Calculated properties

Compound  Space group  Method  Volume [Å³ per atom]  lab value
nickel metavanadate  C2/m, No. 12  r2SCAN+U+rVV10  10.7  NiV2O6 (P-1): volume = 10.88 Å³/atom (diffraction)
C₃Ti₄  Pm-3m, No. 221  r²SCAN  11.4  -
Al₂F₆Hg  Fd-3m, No. 227  r2SCAN+rVV10  12.8  -
CO₂Sc₃  C2/m, No. 12  r²SCAN  11.6  -